{"compound": "barium uranium lead oxide Ba2UPbO6", "space_group": "Fm-3m", "method": "HSE06", "volume per atom [A^3/atom]": 18}
{"compound": "ordered Hg0.5Zn0.5O", "space_group": "R-3m", "system": "-2.4% biaxial strain in the (10-10) plane", "method": "HSE06", "remark": "doubtful: a label or description may not fit the structure that was computed", "volume per atom [A^3/atom]": 13}
{"compound": "Sr-Mg-Ag-In compound SrMgAg2In2", "space_group": "P-3m1", "system": "-0.5% biaxial strain in the (0001) plane", "method": "PBEsol", "volume per atom [A^3/atom]": 24}
{"compound": "Ti2Cu3", "space_group": "P4/nmm", "system": "+1.2% biaxial strain in the (001) plane", "method": "HSE06", "volume per atom [A^3/atom]": 14, "experiment": "unstrained Ti2Cu3 (P4/nmm): volume = 13.67 Å³/atom (diffraction)"}
{"compound": "barium manganese niobium oxide Ba2MnNbO6", "space_group": "Fm-3m", "system": "no spin", "method": "AM05", "volume per atom [A^3/atom]": 12}
{"compound": "Co-Mn-Fe compound Co6Mn5Fe", "space_group": "C2/m", "method": "MEAM (force field)", "volume per atom [A^3/atom]": 11}
{"compound": "PbAg4GeSe2Te4", "space_group": "Cm", "method": "PBEsol", "volume per atom [A^3/atom]": 28}
{"compound": "Ta-W-Mn compound Ta5WMn4", "space_group": "P4/mmm", "system": "at 6 GPa", "method": "PBEsol", "volume per atom [A^3/atom]": 14}
{"compound": "InAl2B5N8", "space_group": "P3m1", "method": "r2SCAN+D3(BJ)-ATM", "volume per atom [A^3/atom]": 11}
{"compound": "strontium zirconium oxide Sr2Zr3O8", "space_group": "C2/m", "system": "at 4 GPa", "method": "PBEsol", "volume per atom [A^3/atom]": 15}
{"compound": "Nb5TaC3Se6", "space_group": "Cm", "method": "HSE06+D3(BJ)", "volume per atom [A^3/atom]": 16}
{"compound": "scandium zinc silicide Sc6Zn5Si", "space_group": "Cmmm", "method": "PBEsol", "volume per atom [A^3/atom]": 18}
{"compound": "post-perovskite manganic oxide", "space_group": "Cmcm", "method": "r2SCAN", "volume per atom [A^3/atom]": 9, "experiment": "Mn2O3 (Ia-3): volume = 10.45 Å³/atom (diffraction)"}
{"compound": "diindium trioxide", "space_group": "Cmc2_1", "system": "-1.5% biaxial strain in the (001) plane", "method": "r2SCAN", "volume per atom [A^3/atom]": 19, "experiment": "unstrained In2O3 (R-3c): volume = 12.61 Å³/atom (diffraction)"}
{"compound": "Rh-Cu-Al compound Rh2CuAl", "space_group": "P2/m", "method": "r2SCAN", "volume per atom [A^3/atom]": 13}
{"compound": "Mg-Hf-Pb compound Mg2HfPb", "space_group": "P4/mmm", "method": "MS2", "volume per atom [A^3/atom]": 21}